Simulation summary

Formula  Symmetry  Case  Theory  Remark  Result  experiment
chalcopyrite CuInS2  I-42d  Ir substituting for In, 1 in 10  r2SCANh  doubtful: the run may have ended in a false, metastable or unconverged electronic or spin state  computed widest gap near the Fermi level 0.612 eV; computed gap between filled and empty levels 0.000 eV  undoped CuInS2 (chalcopyrite, I-42d): band gap = 1.53 eV
In4P3As  Pmm2  Ge_As, 1-in-4 replacement  DFT-r2SCAN  -  computed widest gap near the Fermi level 0.586 eV; computed gap between filled and empty levels 0.000 eV  -
Hf3Co  Pm-3n  -  DFT-PBEsol  -  density of states within about 0.4 eV of the Fermi level 1.296 states/eV per atom  -
BaIr2Ga3  Cmcm  Al_Ga (6-fold site), 1-in-12 replacement  MS-B86bl  doubtful: it includes the strain energy of another functional's geometry  substitution energy -0.4 eV  -
A15 V3Ge  Pm-3n  Mg substituting for Ge, 1 in 8  DFT-HSE06  -  density of states within about 0.4 eV of the Fermi level 0.780 states/eV per atom  -
NiTl2OsO6  Fm-3m  In substituting for Ni, 1 in 4  optB86b-vdW  not the ground state; doubtful: the moment doesn't fit the electron count, so bands are partly filled on this k-mesh  net spin moment of the cell 6.228 μB; largest spin moment on one atom 1.564 μB  -
Hf3Ta2C5  C2/m  Hf_Ta^×, 30-atom simulation cell  r2SCAN+D3(BJ)-ATM  -  density of states within about 0.4 eV of the Fermi level 0.224 states/eV per atom  -
Cd2TaNbO7  Cm  -  DFT-PBEsol  -  energy of formation -2.2 eV per atom  -
TaRhCo4  F-43m  Mo_Ta, 1-in-4 replacement  r2SCAN+rVV10  doubtful  density of states within about 0.4 eV of the Fermi level 0.978 states/eV per atom; spin polarisation near the Fermi level -58.15 %; net spin moment of the cell 28.21 μB; largest spin moment on one atom 1.891 μB  -
NaC4N3  P-1  P_N (site 1 of 3), 1-in-18 replacement  DFT-HSE06  -  substitution energy 1.7 eV  -
MgZrPd  P31m  V_Pd^× (6-fold site), 27-atom cell, chemical potentials of the pure elements  DFT-PBEsol  -  defect formation energy 1.3 eV  -
Sr2PdO3  Immm  -  DFT-PBEsol  -  volume 15 Å³ per atom  volume = 15.05 Å³/atom (diffraction)
NiCoRuSi2  Pmma  -  DFT-PBEsol  -  energy of formation -0.5 eV per atom  -
TaNbAs2  Pc  -  DFT-PBEsol  -  volume 17 Å³ per atom  -
B2 PdIn  -  Sb_Pd, 1-in-16 replacement  DFT-r2SCAN  -  substitution energy 3.0 eV  -
NbMo6  R-3  (10-10) facet, t_film = 10.2 Å  DFT-HSE06  -  computed band gap 0.0 eV  -
PtS  P42/m  Sc_Pt (site 2 of 3), 1-in-16 replacement  DFT-r2SCAN  -  lattice constant a 6.512 Å; lattice constant c 6.613 Å; mean distance from the doped site to its 4 nearest neighbours 2.562 Å; change in volume per atom 1.891 %  -
Sc8C2O  C2/m  V_C^×, 33-atom cell, chemical potentials of the pure elements  PET-OMAD-S (machine-learned potential)  -  defect formation energy 1.6 eV  -
Sc5NiAg4  -  (110) film, thickness: approx. 9 Å, indexing: ordered cell, substitution: Au for outermost Ag  BEEF-vdW  -  work function 3.7 eV  -
Rb2Cd2SSe2  C2/m  (110) facet, t_film = 8.1 Å  DFT-HSE06  -  computed band gap 2.7 eV  -
Mg2HgZnTe4  P3m1  (11-20) facet, t_film = 11.2 Å  DFT-HSE06  -  computed smallest direct gap 2.186 eV  -
SnS  I4/m  -  r2SCAN+rVV10  -  energy of formation -0.5 eV per atom  SnS (Pnma): formation enthalpy = -101.8 kJ/mol (298 K)
L12 Cu3Zn  -  (111) facet, t_film = 6.3 Å  DFT-HSE06  -  work function 4.6 eV  -
Ba5Sn2Bi  Fmmm  Pb_Bi, 1-in-4 replacement  DFT-r2SCAN  -  density of states within about 0.4 eV of the Fermi level 0.441 states/eV per atom  -
Mg6TiO8  Fm-3m  Sb_Mg, 1-in-24 replacement  DFT-r2SCAN  -  lattice constant a 8.500 Å; mean distance from the doped site to its 6 nearest neighbours 2.237 Å; change in volume per atom 2.620 %  -
Zn2Lu2AlGaSe2Te6  P1  -  GAM  -  mean electron mass 0.20 electron masses  -
Ca3InN3  P63/m  (0001) facet, t_film = 10.0 Å  DFT-HSE06  -  mean distance to the nearest neighbour 2.234 Å; distance between the film's outermost nuclei 8.113 Å; shortest distance between two atoms 2.094 Å  -
V3Se4  P63/m  (0001) facet, t_film = 8.3 Å  DFT-r2SCAN  -  mean distance to the nearest neighbour 2.473 Å; distance between the film's outermost nuclei 8.230 Å; shortest distance between two atoms 2.425 Å  -
InGa3AsSb3  Cm  (010) surface, 5.5 Å film  DFT-HSE06  -  computed band gap 0.0 eV  -
Sc3GaN4  C2/m  (010) surface, 7.8 Å film  optB88-vdW  -  electron affinity 2.8 eV  -
HgMgZn2Te4  Pm  -  DSH  -  computed band gap 1.9 eV  -
In8Te3Se4S  P3m1  Bi_Se (site 3 of 4), 1-in-12 replacement  DFT (LDA)  -  computed gap between filled and empty levels 0.000 eV  -